crystal  symmetry  case  method  remark  result  measured
kieserite (MgSO₄·H₂O)  -  -  hybrid DFT (HSE06)  -  calculated VBM–CBM gap 7.8 eV  -
GdBN₂  R-3c  -  hybrid DFT (HSE06)  -  calculated VBM–CBM gap 3.3 eV  -
Pd15TcSe32  P-1  -  DFT (r2SCAN)  the magnetic order is undecided  magnetic moment 0.0 μB/atom  -
AuCsTe₂Se  C2/c  -  r²SCAN+rVV10  -  ΔEf -0.5 eV atom⁻¹  -
TiBa₂O₄  I4/mmm  -  DFT (r2SCAN)  -  ΔEf -3.3 eV atom⁻¹  TiBa2O4 (monoclinic, P21/c): formation enthalpy -3.3068 eV/atom (298 K)
Mg₂BN₂Cl  C2/c  -  DFT (r2SCAN)  -  atomic volume 15 Å^3/atom  Mg2BN2Cl (Pbca): volume 14.26 Å³/atom (diffraction)
perovskite TiCaO₃  Pnma  vanadium-on-titanium substitution  r²SCAN, against HSE06's band edges  -  donor level below the CBM 1.24 eV; energy of the defect's acceptor level (E_VBM = 0) 3.08 eV; trap depth of the deepest defect level, relative to the nearest band edge 1.24 eV  -
TmSm₂Si₂  P4/mbm  aluminum interstitial defect (Alᵢ)  DFT (r2SCAN)  4f moments left out  Al binding energy (one added atom) -2.31 eV; voltage for inserting one aluminum atom -0.77 V; partial atomic volume of a single added Al atom 14.7 Å³; change in total magnetic moment of the cell on adding one Al atom -5.23 μ_B  -
Ga₂Mg₂BaN₄  Cm  -  an estimate of Ce³⁺'s light (PBEsol ΔSCF and a learned potential's force constants, scaled to measurement)  -  estimated Ce³⁺ 5d→4f emission energy 2.46 eV  -
GaAlO3  R32  -  DFT (r2SCAN)  -  D_calc 5.30 g/cm^3; ΔE vs. competing phases 20 meV/atom; atomisation energy per atom 5.67 eV atom⁻¹  -
(0001)-oriented Cd₃Sc surface  P6₃/mmc  -  DFT (r2SCAN)  -  work function φ 4.0 eV  -
InSbTe₃  Pnma  -  r²SCAN+rVV10  -  B0 18 GPa  -
(01-12)-oriented Mg₃TeO₆ surface  R-3  -  RPBE  -  H adsorption energy (RPBE) -0.37 eV  -
Ce2Cu2Zn  C2/m  (11-2) surface  DFT (r2SCAN)  -  specific surface energy 1.1 J m-2  -
KCu2AsS3  P-1  (101) surface  DFT (r2SCAN)  -  specific surface energy 0.3 J m-2  -
(0001)-oriented Au₆Pd surface  R-3m  -  DFT (r2SCAN)  -  specific surface energy 1.1 J m-2  -